compound; symmetry; case; expt.; functional; remark; result
Mo3TcO11; Cm; -; -; r²SCAN+U; -; net magnetization 0.00 μ_B/atom
Nb6WBi; Pm-3; (100) facet; -; r²SCAN; -; specific surface energy 2.04 J m-2
Zn2InPTe2; Imm2; light: sun, lifetime: 1, gap: HSE06, bands: semilocal; -; AMSET (on r²SCAN's bands); -; "electron mobility μ_n in the solar cell 848.5 cm²/(V s); hole drift mobility in the PV cell 123.3 cm²/(V s)"
GeW2S6; P-6m2; -; -; r²SCAN+rVV10; -; net magnetization 0.00 μ_B/atom
ordered CrAs0.5P0.5; Pmmn; (101) facet; -; r²SCAN; -; specific surface energy 1.43 J m-2
L21 Ni2NbSn; -; (111) facet, spin-unpolarized; -; r²SCAN; -; work function φ 4.82 eV
Cu3ScO3; P2/c; -; -; r²SCAN; -; E_form -1.64 eV atom⁻¹
Mg2Cd5FeSn4O16; C2; -; -; r²SCAN+U; the magnetic order is undecided; "largest local moment 3.38 Bohr magnetons; magnetization 0.13 T; E(lowest non-FM order) − E(FM) 0.0 meV per magnetic atom"
Mn3As2; Ibam; -; -; r²SCAN+rVV10; -; volume per atom 20.4 A^3/atom
SrNi2O4; Pmmn; -; -; a learned potential, on a structure that the potential relaxed and DFT didn't; -; "volume after relaxation with a machine-learning interatomic potential instead of DFT 11.87 A^3/atom; formation energy from a machine-learning potential on its own relaxed structure without DFT relaxation -1.671 eV atom⁻¹; MLP-predicted formation energy with respect to competing phases for a structure relaxed by the MLP only, without DFT 73 meV per atom"
Co8Sn; I4/mmm; double counting: fixed, bands: r2scan, kelvin: 600; -; r²SCAN+DMFT at 600 K with a fixed double counting; -; magnetic-ion contribution to the states at the poorer edge of the DMFT gap (0 if there is no gap or a wide band sets it) 0.00 %
Nb2O3I4; C2/c; (100) facet; -; r²SCAN+D4; -; specific surface energy 0.10 J m-2
NaMoRe2O6; P-1; -; -; r²SCAN; -; volume per atom 11.5 A^3/atom
NiGaF5; P21/c; -; -; r²SCAN+U; -; net magnetization 0.00 μ_B/atom
TiNbFe4Sn2; P4/mmm; (210) facet; -; r²SCAN; -; specific surface energy 1.89 J m-2
Mg3NiTi5N9; C2/m; double counting: fixed, bands: r2scan, kelvin: 600; -; r²SCAN+DMFT at 600 K with a fixed double counting; -; magnetic-ion contribution to the states at the poorer edge of the DMFT gap (0 if there is no gap or a wide band sets it) 0.00 %
Au2ZnGa3; P4/nmm; -; -; r²SCAN; -; net magnetization 0.00 μ_B/atom
ScMo; Pm-3m; -; -; r²SCAN; -; E_form 0.43 eV atom⁻¹
Cr4Sb2P3; C2/m; -; -; r²SCAN+rVV10; the magnetic order is undecided; net magnetization 0.64 μ_B/atom
GdSc3O6; Ibca; -; -; r²SCAN; -; volume per atom 12.8 A^3/atom
Mn2HfSnO6; R3; -; -; r²SCAN+U+rVV10; -; net magnetization 0.00 μ_B/atom
LaSbS4; P-1; spin-unpolarized; -; r²SCAN+rVV10; -; volume per atom 24.0 A^3/atom
Si2O3NH; R3m; -; -; r²SCAN+rVV10; -; bulk modulus 25 GPa
CaTe; P63/mmc; -; CaTe (Fm-3m): volume = 31.93 Å³/atom (diffraction); r²SCAN; -; volume per atom 32.7 A^3/atom
Sc2Ni3Si; P63/mmc; (10-11) facet, spin-unpolarized; -; r²SCAN; -; specific surface energy 2.02 J m-2
Y2Zn2Se5; C2221; -; -; r²SCAN+rVV10; -; "crystal density 4.99 g/cm^3; energy relative to the most stable decomposition products 105 meV per atom; cohesive energy E_c 4.32 eV atom⁻¹"
SmMoMnGe2; P4/nmm; (001) facet; -; r²SCAN; -; specific surface energy 1.35 J m-2
D022 VPd3; I4/mmm; (114) facet; -; r²SCAN; -; specific surface energy 1.90 J m-2
Be3P2; P42/nmc; -; -; diffusion Monte Carlo on cohesion (with LDA's fixed nodes, against r²SCAN); -; DMC correction to the cohesive energy -0.30 eV atom⁻¹
Bi2O3; P21; -; -; a learned potential, harmonic, on a structure that the potential relaxed and DFT didn't; -; "frequency of the softest zone-centre optic mode with a machine-learning interatomic potential (negative when imaginary) 25 1/cm; ω_max(Γ) (MLIP, no LO-TO splitting) 590 1/cm; lowest phonon frequency at cell-doubling wavevectors from a machine-learning potential (negative if imaginary) -5 1/cm; maximum phonon frequency (machine-learning potential) 630 1/cm"
Nb6InBi; Pm-3; -; -; r²SCAN+rVV10; -; calculated bandgap energy 0.00 eV
Fe8AlGe2Si8; P4/mmm; -; -; r²SCAN; -; net magnetization 0.00 μ_B/atom